BaCu4VO(PO4)4 (P4212): theory against experiment

Volume
- calculated, r2SCAN+U+rVV10: 11.96 Å³/atom
- calculated, r2SCAN+U: 12.17 Å³/atom
- measured: 12.12 Å³/atom (diffraction)